DFT results

formula, symmetry, case, method, remark, theoretical band gap [eV], experimental value
Al2BiSb, I-42d, -, DD-r2SCANH with spin-orbit coupling, -, 1.02, -
La3PtSn3, C2/m, -, r²SCAN, -, 0.00, -
BaCo2Ge2, I4/mmm, -, r²SCAN, -, 0.00, -
Ba2LuTaO6, Fm-3m, -, HSE, -, 5.07, -
Pb₁₆Ti₁₅WO₄₈, #107, -, r²SCAN, -, 0.00, -
ordered Cd₀.₅Zn₀.₅S, #115, -, DD-RSH-CAM with spin-orbit coupling, -, 3.17, -
LaCu₃Si₂, #12, -, r²SCAN, -, 0.00, -
matlockite-type barium fluorobromide, -, nonmagnetic calculation, r2SCAN+rVV10, -, 5.33, BaBrF (P4/nmm): band gap = 8.3 eV (excitation spectrum threshold)
Hf₃Tl, #139, -, r²SCAN, -, 0.00, -
TiNb₂B₄, #71, -, r²SCAN, -, 0.00, -
Nd₂TeS₂, #164, start: r²SCAN, GW (G0W0 from r2SCAN), 4f levels left out, 2.91, -
ZrGeTe₃, #62, -, HSE, -, 0.43, -
Gd6WO12, R-3, -, HSE, -, 4.36, -
HfSn₁₅S₃₂, #166, -, r2SCANh, -, 1.99, -
Rb₂Te₅, #12, start: r²SCAN, GW (G0W0 from r2SCAN), -, 0.95, -
magnesium hexafluorogermanate (MgGeF₆), #148, -, HSE, -, 8.82, -
Zn₄TeSe₂S, #121, -, HSE06+D3, -, 2.52, -
rhombohedral LaAlO3, R-3c, start: r²SCAN, GW (G0W0 from r2SCAN), -, 6.05, band gap = 5.6 eV (perovskite)
Ba₄Nb₂O₉, #176, -, HSE, -, 5.16, -
Sr2CaWO6, I4/m, -, HSE, -, 4.56, "Sr2CaWO6 (double perovskite, P21/c): band gap = 3.51 eV (powder, optical gap quoted from earlier work)"
C₅H₉O₂N, #14, -, HSE, -, 6.56, -
MgP4, P21/c, -, DD-r2SCANH, -, 1.29, -
boron monoselenide (BSe), #166, -, rev-vdW-DF2, -, 1.72, -
Ag11CuAl12Se12S12, P1, -, r2SCANh, -, 2.60, -